DFT results

MgAs4 [P41212, #92] / r2SCAN + SOC / r2SCAN+SOC band gap 1.13 eV
ruthenium(VIII) oxide (RuO4) [P-43n, #218] / r2SCAN + SOC / r2SCAN+SOC band gap 2.63 eV
α-indium iodate / r2SCAN + SOC / r2SCAN+SOC band gap 4.01 eV
lanthanum tungsten nitride (LaWN3) [Pmc21, #26] / r2SCAN + SOC / r2SCAN+SOC band gap 0.65 eV; vs expt.: LaWN3 (R3c): band gap = 1.2 eV (powder)
rock-salt magnesium sulphide / r2SCAN + SOC / r2SCAN+SOC band gap 3.43 eV
Rb2PtBr3Cl [Amm2, #38] / r2SCAN + SOC / r2SCAN+SOC band gap 1.63 eV
cadmium pyroniobate (Cd2Nb2O7) [Fd-3m, #227] / r2SCAN + SOC / r2SCAN+SOC band gap 2.56 eV
C12H11N3O3 [P-1, #2] / r2SCAN + SOC / r2SCAN+SOC band gap 2.18 eV
SrMg2Ti2O7 [Imm2, #44] / r2SCAN + SOC / r2SCAN+SOC band gap 2.62 eV
C12H23BrO3 [P-1, #2] / r2SCAN + SOC / r2SCAN+SOC band gap 4.57 eV
RbLiZnS2 [I-4m2, #119] / r2SCAN + SOC / r2SCAN+SOC band gap 3.10 eV
BiCdO2At [P21/m] / r2SCAN + SOC / r2SCAN+SOC band gap 1.21 eV